crystal  space group  system  expt.  functional  atomic volume [Å³/atom]
Li2CdGeSe2Te2  Fmm2  -1% equibiaxial strain in (010)  -  DFT (LDA)  25.5
KNO3  R32  -  KNO3 (R3m): volume = 15.92 Å³/atom (diffraction)  DFT (LDA)  15.6
BaGaSi  P-6m2  -  -  DFT (LDA)  25.5
half-Heusler CuMgBi  -  at 3 GPa  -  SG4  20.3